Compound & Space group & System & experiment & Method & Result \\
\hline
Ga2Al4N3P3 & Cm & -1% biaxial strain in the (100) plane & - & DFT-PBEsol & ΔE vs. the undeformed cell 2.291 meV per atom; mean in-plane stress (negative in compression) -2.409 GPa \\
monoclinic Gd2 O7 Ti2 & C2/m, monoclinic & - & - & DFT-HSE06 & magnetic moment per atom 1.27 Bohr magnetons per atom \\
wurtzite ZnSe & P6$_{3}$mc, hexagonal & -1.5% strain applied along the [1$\bar{1}$00] axis & unstrained ZnSe (P63mc): volume 22.39 Å³/atom (diffraction) & DFT-r2SCAN & atomic volume 22.6 Å³ per atom \\
triclinic C$_{11}$H$_{20}$N$_{2}$O$_{3}$ & P1, triclinic & - & a = 6.006, b = 6.878, c = 7.972 Å (single crystal, 298 K, single-crystal X-ray diffraction, on the paper's own axes) & r2SCAN+D3(BJ) & a-axis lattice constant 5.897 Å; cell parameter along the b axis 6.874 Å; c-axis length 7.688 Å; ρ$_{calc}$ 1.295 g cm⁻³; average distance from each atom to its closest neighbor 1.127 Å; shortest H–X distance (X in the first shell) 1.059 Å \\
orthorhombic Hg4 La3 Pd4 & Immm, orthorhombic & - & - & DFT-PBEsol & E$_{form}$ -0.65 eV atom⁻¹ \\
Ni7Sn & P-6m2 & on the lattice of Ni7Ge & - & DFT-HSE06 & theoretical band-gap energy 0.00 eV \\
tetragonal Al1 Ru5 Ti4 & P4/mmm, tetragonal & -1.2% strain applied along the [100] axis & - & DFT-r2SCAN & theoretical band-gap energy 0.00 eV \\
monoclinic Ag2 Ca1 Ge1 S3 Se1 & P2$_{1}$, monoclinic & at the lattice parameters of SrAg$_{2}$GeS$_{3}$Se & - & B1WC & theoretical minimum direct band gap 1.429 eV \\